Computed values

## BaBiFeO₆Pb in F-43m, No. 216, AFM stacking of FM (111) layers
GGA-PBEsol results
remark: doubtful: the cells may differ in a second way, such as a distortion that only some of them made, so their differences needn't come from the stated change
volumetric mass density: 8.335 g/cm^3
average nearest-neighbor distance: 2.068 angstrom

## IInMgS₂ in P2/m, No. 10
GGA-PBEsol results
electron effective mass m*: 0.18 m_e

## potassium telluride in Fm-3m, No. 225, +6.75% shear, axes [001] and [110]
AM05 results
E_strain: 4.246 meV/atom
shearing stress: 0.438 GPa

## CoFe₂Ni in P4mm, No. 99, uniaxial strain ε = +3% along [110]
GGA-PBEsol results
strain averaged over the two transverse directions: -0.737 %

## Si3C5 in P-43m
PET-OMat-S (machine-learned potential) results
volume per atom: 9.3 Å³ per atom

## CoGdNi₄ in Cmmm, No. 65, uniaxial strain ε = +1% along [100]
GGA-PBEsol results
magnetic moment per atom: 1.61 μB per atom

## InN₅Sc₄ in R-3m, No. 166
GGA-PBE results
remark: doubtful: it includes the strain energy of another functional's geometry
heat of formation: -1.44 eV per atom

## AuCu in Pmmn, No. 59
MACE-MPA-0 (machine-learned potential) results
volume per atom: 15.2 Å³ per atom
measured: AuCu (P4/mmm): volume = 14.39 Å³/atom (diffraction)

## MoRu₃Ti₂ in P4/mmm, No. 123
PET-OMAD-S (machine-learned potential) results
remark: without LO-TO splitting
highest Γ-point phonon frequency: 346 cm^-1

## Nb in Im-3m
GGA-PBEsol results
electronic density of states near the Fermi level (within about 0.2 eV): 1.543 states/eV per atom
mean carrier speed at the Fermi energy: 5.536 10⁵ m/s

## Co₂Pd in I4/mcm, No. 140, fixed Co₂Cu cell
GGA-PBEsol results
magnetic moment per atom: 1.25 μB per atom

## AlCo₂Ni in Pmmm, No. 47
GGA-PBEsol results
volume per atom: 11.0 Å³ per atom

## Al₃Cu in Pm-3m, No. 221
PET-MAD-S 1.6 (machine-learned potential) results
lowest q = 0 optical phonon frequency ν_opt (minus sign if imaginary): 114.4 cm^-1

## monoclinic silver telluride
PET-OMat-S (machine-learned potential) results
volume per atom: 23.5 Å³ per atom
measured: volume = 22.61 Å³/atom (diffraction)

## titanium orthosilicate in P2, No. 3
MACE-MPA-0 (machine-learned potential) results
volume per atom: 16.1 Å³ per atom

## Ba₂O₆SnTa in P4/mmm, No. 123, under biaxial strain of +3.6% in the (001) plane
rSCAN results
electronic density of states near the Fermi level (within about 0.2 eV): 0.102 states/eV per atom

## lithium hydrosulfide in Ama2, No. 40, +4.5% shear, axes [001] and [010]
HSE06 results
computed min. direct gap: 4.632 eV

## O₆Si₂Sn in C2, No. 5, under an applied pressure of 8 GPa
SevenNet-0 (machine-learned potential) results
remark: doubtful: it relaxed to a cell whose proportions differ from the given one's by over 8%
volume per atom: 12.3 Å³ per atom

## 6H-SiC in P63mc, +2.4% biaxial strain in the (11-20) plane, other dimensions held
r2SCAN+D4 results
hole conductivity effective mass (directional harmonic mean): 0.610 m_e
measured: unstrained SiC (6H, P63mc): hole mass = 1 m_e (single overall value)

## MoSi₄Ti₂W in Pm, No. 6
GGA-PBE results
minimum first-shell distance around Mo: 2.548 angstrom
d_max from Mo to its first coordination shell: 2.612 angstrom

## CdSSe₄ in Pmn2₁, No. 31, uniaxial strain ε = -1.6% along [100]
r2SCAN+D3(BJ) results
unit cell dimension a: 7.512 angstrom
b-axis length: 7.164 angstrom
c-axis length: 7.048 angstrom
volumetric mass density: 4.031 g/cm^3
average nearest-neighbor distance: 2.348 angstrom
minimum first-shell distance around Se: 2.135 angstrom

## Ti4VN5 in R-3m, +1.5% biaxial strain in the (11-20) plane
GFN1-xTB (tight binding) results
E_strain: 4.241 meV/atom
mean in-plane normal stress in the tension-positive convention: 4.963 GPa

## Ga₅PSb₄ in Imm2, No. 44
MACE-MPA-0 (machine-learned potential) results
K_0: 52 GPa

## NaSbSe₂ in R-3m, No. 166
HSE06@PBE results
computed min. direct gap: 1.433 eV
measured: NaSbSe2 (Fm-3m): band gap = 1.3 eV (298 K, approximate)

## FeO₃Sb in R3c, No. 161, AFM stacking of FM (0001) layers
PW91 results
computed min. direct gap: 0.801 eV

## IrPd₂Rh in C2/m, No. 12, uniaxial strain ε = -1% along [001]
GGA-PBEsol results
unit cell dimension a: 9.004 angstrom
b-axis length: 2.725 angstrom
c-axis length: 4.652 angstrom
volumetric mass density: 15.02 g/cm^3
average nearest-neighbor distance: 2.693 angstrom
minimum first-shell distance around Pd: 2.690 angstrom

## CdCl₄Mg in I-4, No. 82
GGA-PBEsol results
volumetric mass density: 2.644 g/cm^3
average nearest-neighbor distance: 2.368 angstrom
unit cell dimension a: 5.636 angstrom
c-axis length: 11.01 angstrom
⟨d_NN⟩ (Mg site, 4-fold coordination): 2.349 angstrom

## Br₂Cl₃Cu₅ in Immm, No. 71
GGA-PBEsol results
volumetric mass density: 5.753 g/cm^3
average nearest-neighbor distance: 2.515 angstrom
unit cell dimension a: 3.630 angstrom
b-axis length: 5.155 angstrom
c-axis length: 18.01 angstrom
⟨d_NN⟩ (Cu site, 6-fold coordination): 2.565 angstrom

## CdHfIn₂O₆ in P-6m2, No. 187
vdW-DF2 results
electronic density of states near the Fermi level (within about 0.2 eV): 0.105 states/eV per atom

## TiMoS4 in P-6m2
PBE+D3(BJ) results
total density of states (TDOS) at E_F: 0.234 states/eV per atom

## GeMg₃O₆Zn₂ in P3m1, No. 156
HSE03 results
computed band gap: 1.43 eV

## CdSeTeZn in R3m, No. 160, uniaxial strain ε = +1% along [1-100]
GGA-PBEsol results
lowest q = 0 optical phonon frequency ν_opt (minus sign if imaginary): 37.87 cm^-1